DFT results

Compound	Symmetry	Case	Functional	Remark	Result	measured
rhombohedral Ni₄Sb₃Se₅	R3	-	r2SCAN+rVV10	-	modulus of elasticity in shear 53 GPa; Young's modulus E 137 GPa	-
BeZnSi2P4	I-42m	(103) surface	r2SCAN	-	specific surface energy 1.19 J m-2	-
tetragonal PtFe₂	I4/mmm	-	r2SCAN	-	net spin moment 2.14 μ_B/atom	-
monoclinic AuBaO₂	C2/m	-	r2SCAN	-	r2SCAN-BTE phonon thermal conductivity at room temperature, maximised over all directions 5.20 W/m·K	-
orthorhombic Al₂ZnGeN₄	Pmn2₁	temperature: 300	r2SCAN	-	r2SCAN-BTE phonon thermal conductivity at room temperature, maximised over all directions 74.00 W/m·K; mean κ_lat at room temperature with no phonon–isotope scattering (r2SCAN phonon BTE) 75.08 W/m·K; τ_4ph⁻¹/τ_tot⁻¹ for heat-carrying modes (r2SCAN-BTE, T = 300 K) 2.6 %; mean free path above which phonons carry half of the heat at room temperature (Boltzmann transport, r²SCAN) 575.3 nm; κL along a at room temperature (BTE, r2SCAN) 74.00 W/m·K; BTE-calculated b-direction phonon thermal conductivity κph at room temperature in r2SCAN 63.19 W/m·K	-
Mg2Pd3In	R-3m	(12-32) surface	r2SCAN	-	WF 4.02 eV	-
hexagonal ordered W₀.₇₅Mo₀.₂₅Se₂	P6̄m2	-	MPB, on r2SCAN+rVV10 with the gap of HSE06	the shortest wavelength that was tried	shortest anomalous-dispersion wavelength λ_min of a waveguide 965 nm	-
MnWO4	P2/c	-	r2SCAN	-	site magnetic moment (max.) 4.08 μ_B; μ0M 0.00 T; energetic preference for ferromagnetism over the lowest-lying alternative ordering -22 meV per magnetic atom	ordered moment 4.5 μB (wolframite, monoclinic P2/c, for Mn, 9 K, neutron diffraction)